Simulation summary

* Y3CNS (space group P3m1, trigonal): HSEsol computed band gap 0.5 eV
* Ge3SiS8 (space group P-4, tetragonal): r2SCAN electronic permittivity 5.23, lowest optical vibration at Γ 74 cm⁻¹, highest vibration at Γ, with the longitudinal shift 553 cm⁻¹, largest principal static permittivity 8.8
* TcIrMg2O6 (space group P-1, triclinic): r2SCAN bulk modulus 171 GPa
* Cs2S2O5 (space group P21/m), (101) surface: r2SCAN+rVV10 surface energy 0.3 J/m2
* PtFeKO4 (space group P-1, triclinic): r2SCAN+U magnetic moment 0.0 μB/atom
* Mg11Zn(NO3)2(OH)14F8 (space group P1): r2SCAN+rVV10 computed band gap 3.1 eV
* ReNbSe4 (space group Pmma, orthorhombic): HSE06+D3 computed least direct gap 1.55 eV, density 8.56 g/cm³, energy above competing phases -49 meV/atom
* Ag3AsO4 (silver arsenate) (space group P-43n, cubic): self-consistent phonons (a learned potential corrected by r2SCAN, on DFT's structure as the potential relaxed it when warm) anharmonicity σ at 600 K by SCPH in a potential corrected to r2SCAN 0.39
* Zn10Ge4Si5P16Te4 (space group I-4, tetragonal): r2SCANh computed band gap 1.8 eV
* Ga2Ag2TeS3 (space group C2, monoclinic): r2SCAN lattice thermal conductivity along a at 300 K by the Boltzmann equation in r2SCAN 0.68 W/(m K), lattice thermal conductivity along b at 300 K by the Boltzmann equation in r2SCAN 0.57 W/(m K), lattice thermal conductivity along c at 300 K by the Boltzmann equation in r2SCAN 0.71 W/(m K), free path beyond which half of the heat is carried at 300 K by the Boltzmann equation in r2SCAN 6.6 nm, mean lattice thermal conductivity with one isotope of each element at 300 K by the Boltzmann equation in r2SCAN 0.65 W/(m K), share of the heat-carrying phonons' scattering that is by four-phonon collisions at 300 K by the Boltzmann equation in r2SCAN 24.4 %
* Pt2Si (diplatinum silicide) (space group Fm-3m, cubic): PBEsol formation energy -0.7 eV/atom [measured: Pt2Si (I4/mmm): formation enthalpy = -190 kJ/mol (298.15 K, calorimetry)]
* AlTcGe (space group P4/nmm, tetragonal), pair: Al Ge: a learned potential cost of the cheapest exchange of two atoms by a learned potential, in cells that it relaxed and DFT didn't 0.00 eV, height of the lowest other order in the smallest cells, or in any if it lies clearly below the crystal, by a learned potential, in cells that it relaxed and DFT didn't -31 meV per atom